Crystal & Space group & System & Functional & Remark & Result & experiment \\
\hline
wolframite-type MgWO₄ & #13 & [100], [010] shear strain component = +3.38% & HSEsol & - & calculated VBM–CBM gap 4.8 eV & unstrained MgWO4 (wolframite, P2/c): band gap = 4.06 eV (direct, optical absorption) \\
CdBe₅S₄Te₂ & #156 & - & GGA-PBEsol & doubtful & mean high-frequency relative permittivity 6.393; static refractive index n(0) averaged over directions 2.528 & - \\
TiAgAu & #107 & - & r2SCAN meta-GGA & - & DOS near E_F (about ±0.2 eV) 0.463 states/eV per atom; avg. Fermi velocity v_F 3.520 10⁵ m/s; spin polarisation near the Fermi level 40.65 %; largest single-site spin moment (m_max) 0.580 μB & - \\
LuGaO₃ & #155 & - & GGA-PBEsol & - & formation energy per atom -2.7 eV per atom & - \\
MgHfZrIn & P2/m & - & HSE06 hybrid DFT & - & V/N 22 Å^3/atom & - \\
TiPtSi & #216 & under 6 GPa pressure & GGA-PBEsol & - & calculated VBM–CBM gap 0.9 eV & - \\
H₂BiSbS₄ & #8 & - & vdW-DF3-opt1 & - & V/N 22 Å^3/atom & - \\
CuHg₂GaSe₄ & #82 & - & PET-OMat-S (machine-learned potential) & - & wavenumber of the lowest-lying optical phonon at the Brillouin zone centre (negative if imaginary) 30.39 1/cm; average lattice thermal conductivity at 300 K 1.194 W/m·K; basal-plane (⊥ c) lattice thermal conductivity at T = 300 K 1.229 W/m·K; c-axis κ_lat at 300 K 1.124 W/m·K; κ_l,avg (300 K, no isotope scattering) 1.197 W/m·K & - \\
defect stannite ZnIn₂Se₄ & #121 & - & GGA-PBEsol & - & V/N 27 Å^3/atom & ZnIn2Se4 (I-4): volume = 26.60 Å³/atom (diffraction) \\
Ir2CuZn & P4mm & - & r2SCAN+rVV10 & - & V/N 13 Å^3/atom & - \\
AgBPbO4 & I-4 & - & GGA-PBEsol & - & DOS near E_F (about ±0.2 eV) 0.303 states/eV per atom & - \\
Hf₃S₄Te₂ & #156 & - & rVV10 & - & formation energy per atom -1.4 eV per atom & - \\
anatase (TiO₂) & - & - & Buckingham (force field) & - & V/N 11 Å^3/atom & volume = 11.17 Å³/atom (diffraction) \\
B₄PAsSb₂ & #25 & - & DFT-LDA & - & V/N 15 Å^3/atom & - \\
MgYNi₂Ga₂ & #164 & - & vdW-DF3-opt2 & - & DOS near E_F (about ±0.2 eV) 0.596 states/eV per atom & - \\
PdGaSn & #216 & - & r2SCAN meta-GGA & without LO-TO splitting & maximum zone-center phonon frequency (no LO-TO splitting) 164 1/cm & - \\
CaLaNO & #160 & - & PET-OMat-S (machine-learned potential) & - & stiffness matrix element C44 48.58 GPa; Poisson's ratio ν_H in the Hill approximation 0.266; polycrystalline longitudinal sound velocity 5.784 km s⁻¹; shear sound speed (polycrystalline) 3.264 km s⁻¹; Θ_D (elastic) 422.2 K & - \\
Sc₈Zr₂ZnHg & #139 & - & r2SCAN+SOC & - & DOS near E_F (about ±0.4 eV) 1.272 states/eV per atom & - \\
scheelite-type CaMoO₄ & #88 & +1% biaxial strain parallel to (001) & GGA-PBEsol & - & V/N 13 Å^3/atom & unstrained CaMoO4 (I41/a): volume = 12.98 Å³/atom (diffraction) \\
BaPdGe₃ & #42 & - & BLYP & - & DOS near E_F (about ±0.4 eV) 0.402 states/eV per atom & - \\
Zr₂TiAuN & #123 & - & GGA-PBEsol & - & DOS near E_F (about ±0.2 eV) 0.699 states/eV per atom; spin polarisation near the Fermi level 8.67 %; shear modulus (VRH average) 86.85 GPa; Hill-averaged Young's modulus 224.4 GPa; stiffness matrix element C11 337.9 GPa; stiffness matrix element C12 94.85 GPa & - \\
In₂PbI₃Cl₃ & #1 & - & GGA-PBEsol & - & average Cl nearest-neighbor distance 2.565 Å & - \\
V₃PtN & #221 & - & PET-MAD-S 1.6 (machine-learned potential) & - & shear modulus (VRH average) 65.11 GPa; Hill-averaged Young's modulus 178.2 GPa; stiffness matrix element C11 368.0 GPa; stiffness matrix element C12 154.7 GPa; stiffness matrix element C44 46.26 GPa; Poisson's ratio ν_H in the Hill approximation 0.368 & - \\
Li₃Ru & #194 & using the Mg₃Ru cell parameters & HSE06 hybrid DFT & - & calculated VBM–CBM gap 0.0 eV & - \\
MnAl₅ & #189 & +0.5% biaxial strain parallel to (0001) & r2SCAN meta-GGA & without LO-TO splitting & maximum zone-center phonon frequency (no LO-TO splitting) 423 1/cm & - \\
Mg₂GaBiO₆ & #146 & biaxially strained by -4.5% in the (10-10) plane, cell otherwise fixed & QSGW & - & calculated minimum direct energy gap 4.656 eV & - \\
LaLuNb₂O₈ & #82 & - & r2SCAN+rVV10 & doubtful & hole eff. mass (directional harmonic avg.) 1.889 mₑ & - \\
cubic BAs & #216 & uniaxial [001] strain of +1% & HSE06 hybrid DFT & - & calculated VBM–CBM gap 1.8 eV & unstrained BAs (cubic (zinc blende), F-43m): band gap = 1.82 eV (single crystal, 300 K, UV-visible absorption) \\
Hg2Br3I & Cm & - & SevenNet-l3i5+D3(BJ) (machine-learned potential) & - & bulk modulus B_0 9 GPa & - \\
KScO2 & P63/mmc & - & B1WC & - & calculated VBM–CBM gap 5.3 eV & - \\
MgHg₄S₄Se & #160 & -0.8% biaxial strain parallel to (0001) & r2SCAN meta-GGA & - & strain energy per atom 0.941 meV per atom; ⟨σ_∥⟩ (tension positive) -0.727 GPa & - \\
InGa4P2As3 & R3m & +1.2% biaxial strain in the (0001) plane & HSE06 hybrid DFT & - & lattice parameter a 4.066 Å; length of lattice vector c 49.02 Å; density 4.830 g cm⁻³; mean nearest-neighbour distance 2.431 Å; minimum first-shell coordination distance d_min of As 2.460 Å; first-shell As bond distance (max.) 2.639 Å & - \\